We ran r2SCAN on the (001) surface of monoclinic Ti$_{3}$Ge$_{3}$Sb$_{2}$S (space group P2$_{1}$/m) and found that its surface energy per unit area is 0.63 J m⁻². When AsPSe3 (space group P21/c) is calculated with HSE06, the theoretical E$_{g}$^dir is 2.43 eV. We ran r²SCAN+rVV10 on tetragonal LaSbS (space group I4/mmm) and found that its ρ is 6.16 g/cm^3, its signed distance to the hull of all other phases (positive above) is 11 meV atom⁻¹, its E$_{coh}$ is 5.20 eV per atom and its electronic density of states at the Fermi level N(E$_{F}$) is 0.10 per eV per atom. When orthorhombic GdK$_{5}$O$_{4}$ (space group Pmmn) is calculated with r2SCAN, the atomic volume is 22.3 Å3/atom. When Ruddlesden–Popper TiLaNaO$_{4}$ is calculated with r2SCAN, the ρ is 4.91 g/cm^3, the signed distance to the hull of all other phases (positive above) is 2 meV atom⁻¹ and the E$_{coh}$ is 6.25 eV per atom. We ran r2SCAN on Cs3TlV2O6F2 (space group P-3m1) and found that its ρ is 4.66 g/cm^3, its signed distance to the hull of all other phases (positive above) is 8 meV atom⁻¹ and its E$_{coh}$ is 4.79 eV per atom. When anhydrite II (CaSO$_{4}$) is calculated with r2SCAN, the ρ is 2.97 g/cm^3, the signed distance to the hull of all other phases (positive above) is -255 meV atom⁻¹ and the E$_{coh}$ is 5.13 eV per atom. In experiments on CaSO4 (Cmcm), the density is 2.96 g/cm³ (anhydrous) and the cohesive energy is 2887.8 kJ/mol (298 K, standard enthalpy of atomisation). We ran r2SCAN on Ca2H2S3 (space group P-3m1) (remark: without LO-TO splitting) and found that its highest phonon wavenumber at q = 0 (without LO–TO splitting) is 2707 cm⁻¹. When the (11$\bar{2}$0) surface of rhombohedral YOCl (space group R$\bar{3}$m) is calculated with r²SCAN+rVV10, the ionization energy (IE) calculated with a semilocal XC functional is 6.71 eV and the semilocal EA is 1.97 eV. We ran r²SCAN+rVV10 on Li8HgCd3Cl16 (space group C2/m) and found that its ΔE$_{f}$ is -1.73 eV per atom. When AcAlN2 (space group P4/nmm) is calculated with r²SCAN+rVV10, the ΔE$_{f}$ is -1.46 eV per atom. When monoclinic CaHPO$_{4}$ (space group C2) is calculated with r2SCAN, the ΔE$_{f}$ is -2.57 eV per atom. In the lab, CaHPO4 (P-1) shows a formation enthalpy of -435.2 kcal/mol (298 K). When SiO2: α-quartz with 1 N, 2 Na and 2 H added, and 1 O removed, in charge state +1, structure c52764 is calculated with PBEsol, the energy relative to the starting structure is -1.53 eV. We ran rev-vdW-DF2 on tetragonal PbSbO$_{2}$Cl (space group I4mm) and found that its atomic volume is 18.7 Å3/atom. Experimentally, PbSbO2Cl (Cmcm) has a volume of 18.69 Å³/atom (diffraction). When GeMe3(NHMe), 200 °C is calculated with B3LYP-D3(BJ) saddle energies with OrbMol vibrations in transition-state theory, the log₁₀ of the selectivity S for oxide is 9.52. When orthorhombic Rb$_{2}$SbF$_{5}$ (space group Cmcm) is calculated with r2SCAN, the magnetic moment is 0.00 μB/atom.